First-principles data

At the HSEsol level, ScGaAlN<sub>3</sub> [P3m1] shows a computed band gap of 2.50 eV.
According to GW (G₀W₀@PBE), c-boron monoarsenide (-1.2% biaxial strain in the (001) plane) has a computed band gap of 1.62 eV. Measurements on unstrained BAs (cubic, F-43m) find a band gap of 1.81 eV.
At the GW (G₀W₀@PBE) level, BeTe (beryllium telluride) [F-43m] (+0.75% biaxial strain in the (001) plane) shows a computed band gap of 2.66 eV. As measured, unstrained BeTe (F-43m) has a band gap of 2.8 eV (indirect).
At the r2SCAN meta-GGA level, AlBN2 [R3m] (+1.6% biaxial strain in the (0001) plane) shows a computed band gap of 3.78 eV.
At the HSEsol level, zinc-blende carborundum shows a computed band gap of 2.19 eV. In the lab, SiC (F-43m) shows a band gap of 2.39 eV (cubic, 300 K).
According to DFT (PBE), antifluorite dilithium selenide [Fm-3m] has a computed band gap of 2.96 eV.
According to DFT (PBE), B2 ruthenium monoaluminide (+4.5% shear strain between [110] and [001]) has a computed band gap of 0.00 eV. Measurements on unstrained RuAl (Pm-3m) find a band gap of 0 eV (metallic, no gap).
According to PBE0@PBE, SrI<sub>2</sub> (strontium diiodide) [Fm-3m] has a computed band gap of 4.71 eV.
According to DFT-LDA, wurtzite CdTe [P63mc] has a computed band gap of 0.62 eV. As measured, CdTe (P63mc) has a band gap of 1.47 eV (film, UV-Vis absorption).
At the WC level, TiRuCN [P3m1] (on the lattice of TiNbCN) shows a computed band gap of 0.00 eV.
At the HSE06@PBE level, NaP<sub>3</sub> [R-3m] shows a computed band gap of 1.26 eV.
According to DFT (PBEsol), TiNbCN [Pmm2] has a computed band gap of 0.00 eV.
At the HSE06@PBE level, BeZnSeTe [R3m] (+2% uniaxial strain along [0001]) shows a computed band gap of 2.26 eV.
At the HSE06@PBE level, rock-salt MgS [Fm-3m] (+3% uniaxial strain along [110]) shows a computed band gap of 3.56 eV.
According to PW91, ZB indium monophosphide (+2% biaxial strain in the (111) plane, other dimensions held) has a computed band gap of 0.15 eV. As measured, unstrained InP (sphalerite, F-43m) has a band gap of 1.35 eV (at Γ).
At the DFT-LDA level, rock-salt strontium monotelluride [Fm-3m] shows a computed band gap of 1.55 eV. In the lab, it shows a smallest direct gap of 3.6 eV (optical spectroscopy).
According to MS2, cubic cesium cadmium trichloride [Pm-3m] (at 1.5 GPa) has a computed band gap of 2.32 eV. Experimentally, CsCdCl3 (P63/mmc) at ambient pressure has an optical gap of 4.75 eV (optical absorption).
At the r2SCAN meta-GGA level, ordered Sc<sub>0.5</sub>In<sub>0.5</sub>N [P3m1] (+3.6% biaxial strain in the (0001) plane, other dimensions held) shows a computed band gap of 1.47 eV.
At the DFT-LDA level, rock-salt CsF [Fm-3m] shows a computed band gap of 5.35 eV. Measurements on CsF (Fm-3m) find a band gap of 9.8 eV (single crystal, direct).
At the GW (G₀W₀@PBE) level, half-Heusler TiPtGe [F-43m] shows a computed band gap of 1.28 eV.
According to DFT-LDA, AlBP<sub>2</sub> [P3m1] (+1.5% uniaxial strain along [1-100]) has a computed band gap of 0.30 eV.
According to GW (G₀W₀@PBE), β-cristobalite silicon(IV) oxide [I-42d] (+2% uniaxial strain along [001], other dimensions held) has a computed band gap of 8.84 eV. As measured, unstrained SiO2 (quartz, P3121) has a band gap of 9.0 eV (approximate).
At the DFT-LDA level, rock-salt SrS [Fm-3m] (+1.2% uniaxial strain along [111]) shows a computed band gap of 2.17 eV. Experiment gives unstrained SrS (Fm-3m) a band gap of 4.32 eV (an indirect gap, at an unstated temperature).
According to GW (G₀W₀@PBE), 2H-stannic sulfide [P-3m1] (+1% biaxial strain in the (0001) plane, other dimensions held) has a computed band gap of 1.86 eV. Experimentally, unstrained SnS2 (P-3m1) has a band gap of 2.2 eV (298 K, direct).